First-principles data

Calculations on Co2S25 in P1 (middle one of the dopant pairs) with HSE06 (remark: doubtful) yield a calculated widest gap in the density of states around E_F of 1.101 eV.
With mBEEF, we obtain for MgCd2Se3 in C2/m a calculated widest gap in the density of states around E_F of 0.545 eV and a calculated highest occupied to lowest unoccupied eigenvalue gap of 0.545 eV.
With HSE06, we obtain for the point defect Rb(Cs) in CsScTl2Cl6 in R3 (substitution level 1/4) a calculated widest gap in the density of states around E_F of 4.721 eV and a calculated highest occupied to lowest unoccupied eigenvalue gap of 4.721 eV.
With PBEsol, we obtain for the point defect Se(Ti) in half-Heusler TiPtGe in F-43m (substitution level 1/8) a calculated widest gap in the density of states around E_F of 0.761 eV and a calculated highest occupied to lowest unoccupied eigenvalue gap of 0.761 eV.
With LDA, we obtain for the point defect Ti(Ga) in 2H-CuGaO2 in P6_3/mmc (substitution level 1/8) a calculated widest gap in the density of states around E_F of 0.964 eV and a calculated highest occupied to lowest unoccupied eigenvalue gap of 0.000 eV. Measurements on undoped CuGaO2 (Pna21) find a band gap of 1.47 eV (powder, diffuse reflectance absorption edge).
With HSE06, we obtain for the neutral point defect Li(i) in RbKAgP in P2_1/m (32-atom host supercell) a calculated widest gap in the density of states around E_F of 1.706 eV and a calculated highest occupied to lowest unoccupied eigenvalue gap of 0.000 eV.
With HSE06, we obtain for a neutral H interstitial in RbBeCl3 in C2/m (30-atom cell) a calculated widest gap in the density of states around E_F of 4.427 eV, a calculated highest occupied to lowest unoccupied eigenvalue gap of 4.427 eV and a total magnetization of the cell of 1 Bohr magnetons.
With DD-PBE0, we obtain for Si substituting for C in SrCO3 in Imm2 (1 in 8) a calculated widest gap in the density of states around E_F of 7.455 eV and a calculated highest occupied to lowest unoccupied eigenvalue gap of 7.455 eV.
Calculations on the neutral point defect V(S) (site 3 of 3) in Ba2ThCu2S5 in C2/m (30-atom host supercell) with HSE06 yield a calculated widest gap in the density of states around E_F of 1.095 eV and a calculated highest occupied to lowest unoccupied eigenvalue gap of 1.095 eV. In experiments on undoped Ba2ThCu2S5 (C2/m), the band gap is 1.86 eV (single crystal, single-crystal optical measurement).
Calculations on a neutral Ga vacancy in Ga4As3Sb in I-42m (40-atom cell) with HSE06 yield a calculated widest gap in the density of states around E_F of 0.674 eV and a calculated highest occupied to lowest unoccupied eigenvalue gap of 0.000 eV. Experimentally, GaAs0.75Sb0.25 (alloy, F-43m) has a band gap of 1.08 eV (film, 300 K, photoemission).
With r2SCAN+D3(BJ), we obtain for wolframite-type ScTaO4 in P2/c a calculated widest gap in the density of states around E_F of 4.664 eV and a calculated highest occupied to lowest unoccupied eigenvalue gap of 4.664 eV.
Calculations on a neutral Zn-on-Cd antisite (site 1 of 2) in Cd3ZnS4 in Amm2 (32-atom cell) with r2SCAN+SOC yield a calculated widest gap in the density of states around E_F of 1.646 eV and a calculated highest occupied to lowest unoccupied eigenvalue gap of 1.646 eV.
With PBEsol, we obtain for a neutral Zn vacancy (site 6 of 6) in Zn3S2Se in Pm (24-atom cell) a calculated widest gap in the density of states around E_F of 1.817 eV and a calculated highest occupied to lowest unoccupied eigenvalue gap of 0.000 eV.
Calculations on GeSb2Te4 in R3m with HSE06 (remark: doubtful) yield a calculated widest gap in the density of states around E_F of 0.578 eV and a calculated highest occupied to lowest unoccupied eigenvalue gap of 0.578 eV.
Calculations on the point defect Mo(Nb) in NbVO5 in C2/m (substitution level 1/6) with HSE06+D3(BJ) yield a calculated widest gap in the density of states around E_F of 2.231 eV, a calculated highest occupied to lowest unoccupied eigenvalue gap of 1.494 eV, a total magnetization of the cell of 1 Bohr magnetons and a max. atomic spin moment m_s of 0.798 Bohr magnetons.
Calculations on the point defect N(O) (site 8 of 8) in MgZn3W4O16 in P2 (substitution level 1/32) with HSE06 yield a calculated widest gap in the density of states around E_F of 2.167 eV, a calculated highest occupied to lowest unoccupied eigenvalue gap of 2.167 eV, a total magnetization of the cell of 1 Bohr magnetons and a max. atomic spin moment m_s of 0.649 Bohr magnetons.
With optB88-vdW, we obtain for TlCuHfSe3 in Cmcm a calculated widest gap in the density of states around E_F of 0.522 eV and a calculated highest occupied to lowest unoccupied eigenvalue gap of 0.522 eV.
Calculations on Al4P2AsSb in Amm2 with r2SCAN+D4 yield a calculated widest gap in the density of states around E_F of 0.769 eV and a calculated highest occupied to lowest unoccupied eigenvalue gap of 0.769 eV.
Calculations on the neutral point defect Se(S) (site 1 of 3) in ZrSnS3Se in Cm (36-atom host supercell) with HSE06+D3(BJ) yield a calculated widest gap in the density of states around E_F of 0.672 eV and a calculated highest occupied to lowest unoccupied eigenvalue gap of 0.672 eV.
With HSE06, we obtain for the neutral point defect Al(Ga) (site 3 of 4) in Ga2AlN3 in Pm (24-atom host supercell) a calculated widest gap in the density of states around E_F of 3.873 eV and a calculated highest occupied to lowest unoccupied eigenvalue gap of 3.873 eV. Experiment gives Ga2AlN3 (alloy, P63mc) a band gap of 4.09 eV (film, photoluminescence peak).
Calculations on the point defect Al(Ir) in Cs2IrF2Br4 in C2/m (substitution level 1/4) with HSE06 yield a calculated widest gap in the density of states around E_F of 1.162 eV, a calculated highest occupied to lowest unoccupied eigenvalue gap of 0.084 eV, a total magnetization of the cell of 4 Bohr magnetons and a max. atomic spin moment m_s of 0.977 Bohr magnetons.
Calculations on the point defect Au(Zn) in Mg5ZnO6 in P4/mmm (substitution level 1/4) with r2SCAN+D4 yield a calculated widest gap in the density of states around E_F of 0.817 eV and a calculated highest occupied to lowest unoccupied eigenvalue gap of 0.000 eV.
With B1WC, we obtain for the neutral point defect Kr(i) in RbMgIrCl6 in P312 (27-atom host supercell) a calculated widest gap in the density of states around E_F of 3.611 eV and a calculated highest occupied to lowest unoccupied eigenvalue gap of 3.611 eV.
With HSE06, we obtain for the point defect Al(B) in tetragonal NaBH4 in P4_2/nmc (substitution level 1/8) a calculated widest gap in the density of states around E_F of 7.237 eV and a calculated highest occupied to lowest unoccupied eigenvalue gap of 7.237 eV.